r²SCAN predicts that hexagonal BaMg3Zn2(10-11) [P6/mmm] has a work function φ of 3.43 eV. r²SCAN gives tetragonal WRu(112) [P4/mmm] a work function φ of 4.28 eV. r²SCAN gives hexagonal Sc4ZrP5(10-10) [P63/mmc] a work function φ of 3.98 eV. r2SCAN+rVV10 predicts that tetragonal La4Bi2O3(112) [P42/nnm] has a work function φ of 3.29 eV. r2SCAN+rVV10 predicts that tetragonal YTh2Sn2S3(112) [I4/mmm] has a work function φ of 3.14 eV. r²SCAN predicts that orthorhombic Ta8MoGa2Ge(331) [Cccm] has a work function φ of 4.00 eV. r²SCAN gives the (01-18) surface of Mg3B4O [R-3m] a work function φ of 2.99 eV. GGA-PBEsol gives rhombohedral chromium diboride(01-15) [R-3m] (nonmagnetic calculation) a work function φ of 4.76 eV. When CrB2 (P6/mmm) is measured, the work function is 3.36 eV (probably effective work function, thermionic emission). r²SCAN predicts that the (101) surface of Hf2IrAl3 [P21/m] has a work function φ of 4.27 eV. r²SCAN gives the (114) surface of Sc6RhN4 [I4/mmm] a work function φ of 2.67 eV. r²SCAN gives the (001) surface of Sc2Tc2C3 [C2/m] a work function φ of 4.63 eV. r²SCAN predicts that cubic Sc2ReAl(311) [Fm-3m] has a work function φ of 3.67 eV. r2SCAN+rVV10 predicts that cubic ordered W0.75Mo0.25(111) [Pm-3n] has a work function φ of 4.38 eV. r²SCAN predicts that the (103) surface of CaFe2As2 [I4/mmm] has a work function φ of 3.99 eV. Experimentally, CaFe2As2 (122-type iron arsenide, I4/mmm) has a work function of 2.7 eV ((001) face, photoemission spectroscopy). GGA-PBEsol gives cubic Li2AgAu(111) [Fm-3m] a work function φ of 3.55 eV. r²SCAN predicts that orthorhombic Ho2Ir(010) [Pnma] has a work function φ of 2.95 eV. r²SCAN predicts that cubic Fe3Zn(311) [Fm-3m] has a work function φ of 3.97 eV. r²SCAN predicts that rhombohedral Sc5As3Te2(01-18) [R-3m] has a work function φ of 2.97 eV. r²SCAN predicts that monoclinic CaYHf2N4(111) [P2/m] has a work function φ of 1.76 eV. r²SCAN predicts that tetragonal scandium nickel borocarbide(110) [P4/mmm] (nonmagnetic calculation) has a work function φ of 3.80 eV. r²SCAN predicts that tetragonal Fe2Co7Al2B8(114) [I-4m2] has a work function φ of 5.05 eV. r²SCAN predicts that orthorhombic Ti3AlN(011) [Cmcm] has a work function φ of 3.84 eV. r2SCAN+rVV10 gives rhombohedral Po2Te3(11-20) [R-3m] a work function φ of 4.55 eV. r²SCAN predicts that cubic Ta7Sb(111) [F4132] has a work function φ of 3.87 eV. r²SCAN gives hexagonal ordered HfSe0.25S0.75(11-20) [P-6m2] a work function φ of 4.18 eV. r²SCAN predicts that orthorhombic LaPd4Ag(221) [Cmmm] has a work function φ of 3.85 eV. r²SCAN predicts that monoclinic Nb2Cr2C3(201) [C2/m] has a work function φ of 3.85 eV. r²SCAN gives the (001) surface of NaC6 [Pmmm] a work function φ of 2.72 eV. r²SCAN gives hexagonal LuTaB4(11-24) [P6/mmm] a work function φ of 3.74 eV. r²SCAN gives rhombohedral ordered Cs0.5K3.5Br(10-17) [R-3m] a work function φ of 2.11 eV. r²SCAN gives monoclinic LiTl2IrO6(10-1) [P21/c] a work function φ of 5.12 eV. r²SCAN predicts that the (101) surface of CaAg2Si2 [I4/mmm] has a work function φ of 2.81 eV.